Simulation summary

## orthorhombic GaInN₂ [Pmc2₁, No. 26], (010) slab, film thickness 5.9 Å
HSE06@PBE results
computed E_g (direct): 1.745 eV
measured: In0.5Ga0.5N (alloy, wurtzite, P63mc): band gap 1.75 eV (film, 295 K, optical absorption)